DFT results

compound	space group	case	theory	remark	result	experiment
BaLuCuFeO5	P4mm, #99	-0.75% uniaxial strain along [110]	MACE-MPA-0 (machine-learned potential)	not the ground state	average volume per atom 13 Å³/atom	unstrained BaLuCuFeO5 (P4mm): volume 12.58 Å³/atom (diffraction)
AsSb2Te4	R-3m	-	r2SCAN+SOC	doubtful: it includes the strain energy of another functional's geometry	formation enthalpy 0.0 eV atom⁻¹	-
CsMg3CdP3	Pmm2, #25	-	HSE06	doubtful: it includes the strain energy of another functional's geometry	formation enthalpy -0.6 eV atom⁻¹	-
Cd5MgSTe5	Pmm2, #25	-	r2SCAN	-	electron effective mass 0.12 m_e	-